First-principles data

formula  space group  system  theory  remark  result  experiment
SnBi₂P₂I₂  R3m  -  PBE+D3(BJ)  -  N(E) within ~0.2 eV of E_F 0.576 states/eV per atom  -
Zr₅Te₂Se₂  C2/m  +2% biaxial strain in the (100) plane  PBEsol  -  N(E) within ~0.2 eV of E_F 0.576 states/eV per atom  -
Sn2S2SeTe  P3m1  -1% biaxial strain in the (0001) plane  r2SCAN+rVV10  -  N(E) within ~0.2 eV of E_F 0.216 states/eV per atom  -
ordered W₀.₅Mo₀.₅  Cmmm  -3.6% biaxial strain in the (001) plane, other dimensions held  PBE  -  N(E) within ~0.2 eV of E_F 0.542 states/eV per atom; total energy per atom referenced to zero strain 94.24 meV atom⁻¹; mean in-plane stress σ_∥ (positive = tensile) -28.10 GPa  -
ZrTiN2  P4/mmm  -1.2% biaxial strain in the (001) plane  PBEsol  -  N(E) within ~0.2 eV of E_F 0.418 states/eV per atom; average electron speed at the Fermi level 7.156 10⁵ m/s  -
TiPdGe  P-62m  -  PBE  doubtful  N(E) within ~0.2 eV of E_F 0.497 states/eV per atom  -
Mg₂Cu₅  I4/mmm  +3% biaxial strain in the (001) plane  optB88-vdW  -  N(E) within ~0.2 eV of E_F 0.329 states/eV per atom  -
RuPd₂NiSi₄  Pm  +1.2% uniaxial strain along [100]  LDA (VWN)  -  N(E) within ~0.2 eV of E_F 0.246 states/eV per atom  -
Zr₄WC₅  R-3m  -  LDA  -  N(E) within ~0.2 eV of E_F 0.245 states/eV per atom  -
SrCo₂P₂  I4/mmm  -  PBEsol  -  N(E) within ~0.2 eV of E_F 0.717 states/eV per atom; spin polarisation in the vicinity of the Fermi level 27.90 %; largest local magnetic moment (spin contribution) 0.313 μB  -
LaNi₂Ge₂  I4/mmm  +0.5% uniaxial strain along [001]  LDA  -  N(E) within ~0.2 eV of E_F 0.780 states/eV per atom  -
Na₄ZnTe₂Cl₂  I4/mmm  -  PBE  -  N(E) within ~0.2 eV of E_F 0.175 states/eV per atom  -
L12 Ni₃Pt  Pm-3m  -  PBE  -  N(E) within ~0.2 eV of E_F 1.635 states/eV per atom; average electron speed at the Fermi level 2.508 10⁵ m/s; spin polarisation in the vicinity of the Fermi level -67.39 %; Hill-averaged shear modulus G_H 90.83 GPa; isotropic Young's modulus in the Voigt–Reuss–Hill (VRH) scheme 237.3 GPa; C11 282.3 GPa  -
ordered Cs₀.₅K₀.₅Cr₂As₂  C2/m  at 3 GPa  PBE  -  N(E) within ~0.2 eV of E_F 0.318 states/eV per atom  -
HgAg3  Pm-3m  -  LDA  -  N(E) within ~0.2 eV of E_F 0.256 states/eV per atom; average electron speed at the Fermi level 12.55 10⁵ m/s  -
alpha-tin  Fd-3m  -  LDA  -  N(E) within ~0.2 eV of E_F 0.029 states/eV per atom; Hill-averaged shear modulus G_H 27.71 GPa; isotropic Young's modulus in the Voigt–Reuss–Hill (VRH) scheme 69.15 GPa; C11 72.22 GPa; C12 32.37 GPa; C44 34.57 GPa  C11 69 GPa (cubic, single crystal), C12 29.3 GPa (semiconducting form), C44 36.2 GPa (gray tin); Sn (I41/amd): shear modulus 18 GPa; Sn (β, I41/amd): Young's modulus 50 GPa
RhCu3  Cmmm  -0.75% biaxial strain in the (001) plane  r2SCAN  -  N(E) within ~0.2 eV of E_F 0.676 states/eV per atom; average electron speed at the Fermi level 4.137 10⁵ m/s  -
TaPbSe₂  P-6m2  at 4 GPa  r2SCAN  -  N(E) within ~0.2 eV of E_F 0.385 states/eV per atom; average electron speed at the Fermi level 5.338 10⁵ m/s  -
bcc titanium  -  -  PBEsol  -  N(E) within ~0.2 eV of E_F 2.154 states/eV per atom; average electron speed at the Fermi level 3.117 10⁵ m/s; energy relative to hcp 102.8 meV atom⁻¹  -
TiRe  Cmmm  -  LDA  -  N(E) within ~0.2 eV of E_F 0.935 states/eV per atom; average electron speed at the Fermi level 4.804 10⁵ m/s  -
LaIr₅  P6/mmm  -  PBE  -  N(E) within ~0.2 eV of E_F 1.254 states/eV per atom  -
ordered InTe₀.₅S₀.₅  R-3m  -  PBEsol  -  N(E) within ~0.2 eV of E_F 0.469 states/eV per atom; average electron speed at the Fermi level 7.560 10⁵ m/s  -
NiPd  R-3m  -  r2SCAN  -  N(E) within ~0.2 eV of E_F 0.544 states/eV per atom; average electron speed at the Fermi level 5.070 10⁵ m/s; largest local magnetic moment (spin contribution) 1.037 μB  -
barium iron tantalate  P4/mmm  -  RPBE  -  N(E) within ~0.2 eV of E_F 0.227 states/eV per atom; spin polarisation in the vicinity of the Fermi level -59.74 %; largest local magnetic moment (spin contribution) 3.563 μB  -
FeCoPdNi  Pmmm  -  LAK  -  N(E) within ~0.2 eV of E_F 0.388 states/eV per atom; average electron speed at the Fermi level 5.799 10⁵ m/s; spin polarisation in the vicinity of the Fermi level -33.60 %; largest local magnetic moment (spin contribution) 3.190 μB  -
TiNb₇  P2/m  on the lattice of TiMo7  r2SCAN  -  N(E) within ~0.2 eV of E_F 1.238 states/eV per atom  -
InSn  Cmme  at 0.5 GPa  r2SCAN  -  N(E) within ~0.2 eV of E_F 0.441 states/eV per atom; average electron speed at the Fermi level 11.08 10⁵ m/s  -
ZrSi4CGe4  Imm2  -  r2SCAN  -  N(E) within ~0.2 eV of E_F 0.198 states/eV per atom  -
SrInP  P-6m2  -  PBE  -  N(E) within ~0.2 eV of E_F 0.414 states/eV per atom; average electron speed at the Fermi level 5.385 10⁵ m/s  -
LiZrPt₂  Fm-3m  at 2 GPa  PW91  -  N(E) within ~0.2 eV of E_F 0.483 states/eV per atom; average electron speed at the Fermi level 7.383 10⁵ m/s  -
ReMoSe₃S  -  2D form  PBEsol  -  N(E) within ~0.2 eV of E_F 0.456 states/eV per atom  -
BaTaO₃  Pm-3m  +1.5% biaxial strain in the (111) plane  PBEsol  -  N(E) within ~0.2 eV of E_F 0.246 states/eV per atom  -